First-principles data

## K2NiF4-type dibarium stannate, at a pressure of 3 GPa
DFT-LDA results
calculated energy gap: 2.89 eV

## wurtzite gallium mononitride (space group P6_3mc), ε_biax = +1.5% in the (0001) plane, all other strains zero
DFT (PBEsol) results
calculated energy gap: 1.70 eV
observed: unstrained GaN (wurtzite, P63mc): band gap 3.42 eV (300 K)

## wurtzite cadmium(II) selenide
r2SCAN meta-GGA results
calculated energy gap: 1.09 eV
observed: band gap 1.73 eV (wurtzite, at Γ)

## rocksalt burnt lime (space group Fm-3m), +1.2% biaxial strain parallel to (001)
HSE06 hybrid DFT results
calculated energy gap: 5.15 eV
observed: unstrained CaO (NaCl type, Fm-3m): band gap 7.0 eV (approximate value)

## antifluorite disodium telluride, uniaxially strained by -1% along [001]
GW (G0W0 from PBE) results
calculated energy gap: 3.49 eV

## BaMg2Sb2 (space group P-3m1)
AM05 results
calculated energy gap: 0.85 eV

## AgSb (space group P-6m2)
r2SCAN meta-GGA results
calculated energy gap: 0.00 eV

## ringwoodite (dimagnesium silicate), uniaxially strained by +2.4% along [001]
HSE06@PBE results
calculated energy gap: 6.76 eV
observed: unstrained Mg2SiO4 (forsterite, Pnma): band gap 7.8 eV

## GaAlO3 (space group R3m), +0.5% biaxial strain parallel to (0001)
HSE06@PBE results
calculated energy gap: 3.61 eV
observed: GaAlO3 (alloy, R-3c): band gap 6.45 eV (film, XPS energy-loss onset)

## ScAlP2 (space group P3m1)
HSE06 hybrid DFT results
calculated energy gap: 2.52 eV

## perovskite potassium metatantalate, at a pressure of 6 GPa
GW (G0W0 from PBE) results
calculated energy gap: 3.37 eV
observed: KTaO3 (Pm-3m): band gap 3.5 eV (n-type)

## PbHCl (space group P4/nmm), keeping the PbFCl lattice
PBE0@PBE results
calculated energy gap: 3.11 eV

## TiPdSi (space group F-43m), keeping the HfPdSi lattice
GW (G0W0 from PBEsol) results
calculated energy gap: 0.81 eV

## half-Heusler ScPdSb (space group F-43m), at a pressure of 3 GPa
HSE06 hybrid DFT results
calculated energy gap: 0.51 eV
observed: ScPdSb (F-43m) at ambient pressure: band gap 0.23 eV

## In4SbP3 (space group P-43m)
mBJ results
calculated energy gap: 0.81 eV

## Pt2Si (space group I4/mmm), -3% biaxial strain in the (001) plane
PW91 results
calculated energy gap: 0.00 eV

## c-boron monoarsenide, uniaxially strained by +1.6% along [001]
HSE06@PBE results
calculated energy gap: 1.68 eV
observed: unstrained BAs (zincblende, F-43m): band gap 1.82 eV

## alpha-hafnium metal, at a pressure of 2 GPa
DFT (PBEsol) results
calculated energy gap: 0.00 eV
observed: Hf (P63/mmc) at ambient pressure: band gap 0 eV (a metal, no gap)

## hexagonal zinc monosulfide, +0.8% biaxial strain parallel to (0001)
DFT (PBEsol) results
calculated energy gap: 2.14 eV
observed: unstrained ZnS (2H, P63mc): band gap 3.91 eV (2 K, gap at Gamma)

## Ca2SO (space group P4/mmm)
HSE06+D3(BJ) results
calculated energy gap: 3.54 eV

## c-boron nitride, -2% biaxial strain parallel to (110)
DFT (PBEsol) results
calculated energy gap: 4.05 eV
observed: unstrained BN (zincblende, F-43m): band gap 6.4 eV (300 K, indirect)

## fluorite-type plumbous fluoride
r2SCAN meta-GGA results
calculated energy gap: 4.86 eV
observed: band gap 5.84 eV (298 K, reflectance)

## AlB2P2As (space group I-4m2)
DFT-LDA results
calculated energy gap: 0.51 eV

## B2 RhAl (space group Pm-3m), at 3 GPa
rev-vdW-DF2 results
calculated energy gap: 0.00 eV